DFT results

Compound & Symmetry & System & experiment & Functional & Average volume per atom [Å^3/atom] \\
\hline
rocksalt BaSe & - & - & volume 35.94 Å³/atom (diffraction) & LAK & 38.2 \\
Al$_{3}$Ag & #123 & -3% (001) biaxial strain & - & r2SCAN & 15.5 \\
TiSi$_{2}$O$_{6}$ & #5 & -1.6% (001) biaxial strain & - & PET-MAD-S 1.6+D3(BJ) (machine-learned potential) & 13.5 \\
Mg$_{6}$Sb$_{3}$As & #166 & pressurized to 1 GPa & - & PBEsol & 26.7 \\
Ge$_{2}$Bi$_{2}$Te$_{5}$ & #8 & - & - & PET-OMat-S (machine-learned potential) & 34.2 \\
WMoS3O & Amm2 & - & - & r2SCAN & 16.3 \\
MoCrO$_{6}$ & #6 & - & - & rVV10 & 12.3 \\
SnHfO$_{4}$ & #65 & [010] axis strained uniaxially by +2% & - & PBEsol & 12.5 \\